DFT-r2SCAN gives GaNiV₆ (Pm-3, cubic) a magnetic moment per atom of 0.34 μ_B/atom.

DFT-PBEsol gives BaCdOSb₂Sr₂ (I4mm, tetragonal) a heat of formation of -1.25 eV per atom.

HSE12s gives Mo₆NbTa₂ (C2/m, monoclinic) a D(E) averaged from about 0.2 eV below to about 0.2 eV above E_F of 0.412 states/eV per atom.

MACE-MPA-0 (machine-learned potential) predicts that AgAlO₂ (Pna2₁, orthorhombic) has a mean atomic volume of 13.3 Å^3/atom. Experiment gives it a volume of 12.73 Å³/atom (diffraction).

DFT-PBEsol gives BiLiO₃ (R3c, rhombohedral) (fixed LiNbO₃ cell) (remark: doubtful) a static dielectric constant κ of 15.2.

DFT (LDA) gives MnWC2 (P63/mmc) a bulk modulus K of 398 GPa.

HISS gives TaMoRuCo4Rh (Amm2) a D(E) averaged from about 0.2 eV below to about 0.2 eV above E_F of 0.352 states/eV per atom.

B1WC gives C₁₀H₁₂As₂ (P-1, triclinic) a theoretical bandgap of 3.76 eV.